{"formula": "Ga₆P₄SbAs", "sg": "Pm", "xc": "PBEsol", "volume [Å³/atom]": 22}
{"formula": "tantalum ditelluride (TaTe₂)", "sg": "R3̄m", "case": "under uniaxial strain of -3% in the [112̄0] direction", "xc": "PBE+D3(BJ)", "calculated band gap [eV]": 0.0, "lab value": "unstrained TaTe2 (C2/m): band gap = 0 eV (metallic, no gap)"}
{"formula": "lithium metathioborate (LiBS₂)", "sg": "R3m", "xc": "PBE+D3(BJ)", "energy of formation [eV/atom]": -0.7}
{"formula": "ZnGd₃C", "sg": "Pm3̄m", "xc": "SevenNet-0 (machine-learned potential)", "longitudinal speed of sound in a polycrystal [km/s]": 3.985, "transverse speed of sound in a polycrystal [km/s]": 2.112, "elastic Debye temperature [K]": 243.7}
{"formula": "L10 TiGa", "sg": "P4/mmm", "case": "+1.6% biaxial strain in the (001) plane", "xc": "PBEsol", "volume [Å³/atom]": 15}
{"formula": "Ti₂LaKO₆", "sg": "Amm2", "case": "+1% biaxial strain in (001), no Poisson relaxation", "xc": "PBEsol", "energy relative to the unstrained cell [meV/atom]": 3.062, "mean in-plane stress, positive in tension [GPa]": 4.052}
{"formula": "La5Sb3", "sg": "P63/mcm", "xc": "r2SCAN", "volume [Å³/atom]": 33}
{"formula": "Sn₃HfO₈", "sg": "I4̄2m", "case": "pressurized to 2.5 GPa", "xc": "r2SCAN", "calculated smallest direct gap [eV]": 2.758}